We ran HSE06 on As2BaSb in C2/m (remark: doubtful: it includes the strain energy of another functional's geometry) and found that its formation energy is -0.73 eV/atom.
We ran HSE06 on Ge2BiSe3 in C2/m and found that its computed band gap is 0.65 eV.
We ran r2SCAN on K3TaSeTe3 in R3m (+1% uniaxial strain along [0001], other dimensions held) and found that its hole mass (harmonic mean over directions) is 0.717 m_e.
When GaPt9Sc2 in P4/mmm is calculated with PBEsol, the elastic constant C33 is 334.2 GPa, the elastic constant C44 is 118.8 GPa, the Poisson's ratio (Hill average) is 0.317, the longitudinal speed of sound in a polycrystal is 4.579 km/s, the transverse speed of sound in a polycrystal is 2.372 km/s and the elastic Debye temperature is 319.2 K.
When Ca2Ti2S3O3 in Fmm2 is calculated with PBE0, the computed band gap is 1.99 eV.
When C8H8OS2 in P-1 (biaxially strained by +0.5% in the (001) plane) is calculated with rVV10 (remark: doubtful), the mean electron effective mass is 4.11 m_e.
We ran PET-MAD-S 1.6 (machine-learned potential) on ordered PbGe0.4Sn0.6 in Imm2 (biaxially strained by +1% in the (010) plane) and found that its energy relative to the unstrained cell is 1.457 meV/atom and its mean in-plane stress, positive in tension is 0.648 GPa.
When rock salt LaN in Fm-3m (at a pressure of 6 GPa) is calculated with r2SCAN, the lattice constant a is 5.232 Å, the density is 7.091 g/cm³, the mean distance to the nearest neighbour is 2.616 Å, the shortest distance from N to its first shell of neighbours is 2.616 Å, the longest distance from N to its first shell of neighbours is 2.616 Å and the change in volume is -4.086 %. Experiment gives LaN (Fm-3m) at ambient pressure a density of 6.813 g/cm³ (X-ray). Experiment gives LaN (NaCl type, Fm-3m) at ambient pressure a = 5.295 Å.
We ran r2SCAN+D3(BJ) on C14H8Se2 in P21/c (biaxially strained by +1% in the (100) plane) and found that its lattice constant a is 11.82 Å, its lattice constant b is 6.055 Å, its lattice constant c is 8.249 Å, its density is 1.982 g/cm³, its mean distance to the nearest neighbour is 1.226 Å and its shortest distance from Se to its first shell of neighbours is 1.880 Å. In the lab, C14H8Se2 (P21/c) shows a = 12.037, b = 6.025, c = 8.42 Å (on the paper's own axes).
We ran LDA on Bi2Cl8Hg3S2 in C2/m and found that its computed smallest direct gap is 2.883 eV. In the lab, it shows a band gap of 3.26 eV (optical measurement).
When Cs2LaO6Ru in Fm-3m is calculated with BEEF-vdW, the lowest optical phonon at the zone centre (negative if imaginary) is 92.89 cm⁻¹.
When Co2HfNiSi5 in P3m1 (+1.6% axial strain in the [0001] direction) is calculated with r2SCAN, the computed band gap is 0.00 eV.
When alpha-N in Pa-3 (-1.2% uniaxial strain along [110]) is calculated with HSE06+D3(BJ), the computed band gap is 9.40 eV. In the lab, N2 (Pa-3) shows an optical gap of 8.5 eV (film, 6 K, VUV absorption).
We ran rev-vdW-DF2 on AlGaS2Se in Cmc21 (biaxially strained by -1.6% in the (010) plane) and found that its volume is 20.4 Å³/atom.
We ran r2SCAN on Cs2F6Tc in P-3m1 (strained +1.5% in shear between [1-100] and [0001]) and found that its energy relative to the unstrained cell is 0.193 meV/atom and its shear stress is 0.212 GPa.
When Nb3Ta8 in C2/m is calculated with WC, the density of states within about 0.4 eV of the Fermi level is 1.365 states/eV per atom.
We ran rev-vdW-DF2 on Sb2SnTe4 in R-3m (-1.5% axial strain in the [1-100] direction) and found that its volume is 32.4 Å³/atom. When unstrained Sb2SnTe4 (R-3m) is measured, the volume is 31.94 Å³/atom (diffraction).
We ran mBJ on AgGaS3Zn in Cm (biaxially strained by -2% in the (001) plane) and found that its hole mass (harmonic mean over directions) is 1.339 m_e.
When PtS8Sn2Ti in P2/m is calculated with r2SCAN+D3(BJ), the density is 4.794 g/cm³, the mean distance to the nearest neighbour is 2.441 Å, the lattice constant a is 5.772 Å, the lattice constant b is 7.095 Å, the lattice constant c is 6.232 Å and the β of the conventional cell is 90.06 °.
We ran SCAN on CdO3Zr in R-3 (remark: doubtful: it includes the strain energy of another functional's geometry) and found that its formation energy is -2.77 eV/atom.
We ran WC on 3C-Ag (biaxially strained by +0.75% in the (110) plane) and found that its computed band gap is 0.00 eV. Measurements on unstrained Ag (Fm-3m) find a band gap of 0 eV (a metal, no gap).
We ran MACE-MPA-0 (machine-learned potential) on In3Ti4W in P4/mmm (remark: without LO-TO splitting) and found that its highest zone-center phonon frequency is 271 cm-1.
We ran vdW-DF-cx on α′-Ag3In and found that its volume is 18.2 Å³/atom. Measurements on it find a volume of 17.79 Å³/atom (diffraction).
We ran EAM (force field) on fcc Ru (biaxially strained by +0.5% in the (111) plane) and found that its energy relative to the unstrained cell is 1.730 meV/atom and its mean in-plane stress, positive in tension is 3.902 GPa.
We ran r2SCAN on AlNbTi2 in P4/mmm and found that its volume is 16.9 Å³/atom.
We ran RPA@r2SCAN on zinc blende SnTe and found that its energy relative to the NiAs type structure is 331.4 meV/atom.
When CoCuAl4 in C2/m is calculated with PBEsol, the formation energy is -0.21 eV/atom.
When Sb2Se2Te in C2/m is calculated with HSEsol, the computed smallest direct gap is 0.263 eV.
We ran r2SCAN+rVV10 on C7H7NO3Te in P-1 and found that its volume is 10.5 Å³/atom.
We ran HSEsol on Cu2GaY4Zn in R-3m and found that its density of states within about 0.2 eV of the Fermi level is 0.519 states/eV per atom.
When BaO5PdSr2 in Immm is calculated with PBEsol+DMFT, the largest lasting moment of a d shell in the paramagnet is 0.032 μB and the largest instantaneous moment of a d shell is 1.101 μB.
When CoN in Fm-3m is calculated with HSE06, the computed band gap is 0.00 eV.